Computed values

crystal  symmetry  case  observed  method  remark  result
BaCa3Pd intermetallic  #221  neutral Ca-on-Ba antisite (Ca_Ba), 35-atom cell, from the pure elements  -  HSE06  doubtful: it includes the strain energy of another functional's geometry  E_form -0.03 eV
Rh  #166  -  Rh (Fm-3m): band gap = 0 eV (a metal, no gap)  PBEsol  -  calculated band-gap energy 0.00 eV
TiSiO4  #186  neutral interstitial Cu atom (Cu_i), 36-atom cell, from the pure elements  -  PBEsol  -  E_form 3.65 eV
LaAg3In2 intermetallic  #194  (10-10) facet, 4.1 Å film  -  r²SCAN  -  WF 3.84 eV
BaScIrO6 (barium scandium iridium oxide)  #149  neutral vacant O site (Va_O), 27-atom cell, from the pure elements  -  r²SCAN  -  E_form 0.65 eV
Mg6RhAg  I4/mmm  neutral Ag vacancy, 72-atom cell, from the pure elements  -  PET-OMat-S (machine-learned potential)  -  E_form 0.49 eV
NaMoF6  Fm-3m  (001) surface, 8.3 Å film  -  HSE06  doubtful: this k-mesh is coarse for a metal  E_vac − E_VBM 7.49 eV
KAgReCl6 (potassium silver rhenium chloride)  #149  -  -  r2SCANh  doubtful  calculated band-gap energy 2.48 eV
HfGeO4  #113  -  -  HSE06  -  calculated largest gap near E_F 4.421 eV; calculated electronic gap between occupied and empty levels 4.421 eV
MgCdSTe  #24  neutral vacant Mg site (Va_Mg), 32-atom cell, from the pure elements  -  MACE-MPA-0 (machine-learned potential)  -  E_form 3.10 eV
LiSrZnF6  P312  -  -  r²SCAN  -  density of states within about 0.4 eV of the Fermi energy 0.614 states/eV per atom
MgSiO3 post-perovskite  Cmcm  Cr substituting for Si, 16.7% Cr  undoped MgSiO3 (enstatite, Pbca): band gap = 8.8 eV (300 K, normal-incidence specular reflectance)  r2SCAN-L  doubtful  calculated largest gap near E_F 1.112 eV
TaMo10 intermetallic  #12  (100) facet, 11.2 Å film  -  r2SCAN+SOC  -  density of states within about 0.2 eV of the Fermi energy 0.717 states/eV per atom
KCNSe  #14  (010) facet, 7.5 Å film  -  HSE06  -  mean nearest-neighbour (NN) spacing 1.740 Å; distance between the top and bottom atomic planes of the slab 7.090 Å; closest atom–atom distance 1.165 Å
MgZrNi2Bi2  I-42d  (110) surface, 6.6 Å film  -  PET-OMat-S (machine-learned potential)  -  surface energy 1.07 J/m2
hcp Co  -  (0001) facet, 13.9 Å film  work function = 5.2 eV (single crystal, (0001) face, angle-resolved photoemission)  PBEsol  -  WF 5.13 eV
AgAlS2 (silver aluminum sulfide)  #166  (11-20) facet, 12.3 Å film  bulk AgAlS2 (chalcopyrite, I-42d): band gap = 3.13 eV  PBEsol  -  calculated band-gap energy 1.64 eV
Mo2SSeTe2  #6  neutral vacant Te site (Va_Te) (site 1 of 2), 36-atom cell, from the pure elements  -  r2SCAN+rVV10  -  E_form 2.54 eV
Zr4ZnSb  P4/mcc  -  -  r²SCAN  -  a-axis length 6.731 Å; c 5.683 Å; volumetric mass density 7.121 g/cm3; mean nearest-neighbour (NN) spacing 2.852 Å; closest atom–atom distance 2.842 Å
Hf3ZrSe6Te2  #10  neutral Hf-on-Te antisite (Hf_Te), 24-atom cell  -  r2SCAN+D3(BJ)  -  average displacement of first-nearest-neighbor atoms away from the defect site -0.170 Å; maximum host-atom displacement 0.312 Å
ScGe2BiSe5  #156  substitutional Ag on the Ge site (Ag_Ge) (site 2 of 2), 1 in 8  -  PET-OMAD-S (machine-learned potential)  doubtful: it includes the strain energy of another functional's geometry  energy of substitution 0.39 eV
GaAl3P3As  #156  (11-20) facet, 9.7 Å film  -  HSE06  -  surface energy 0.80 J/m2
Nb3WPt2Al6  R3m  -  -  AM05  -  density of states within about 0.4 eV of the Fermi energy 0.412 states/eV per atom
InGaF6 (indium gallium fluoride)  #148  (11-20) facet, 10.3 Å film  -  r²SCAN  -  CBM depth below vacuum 5.95 eV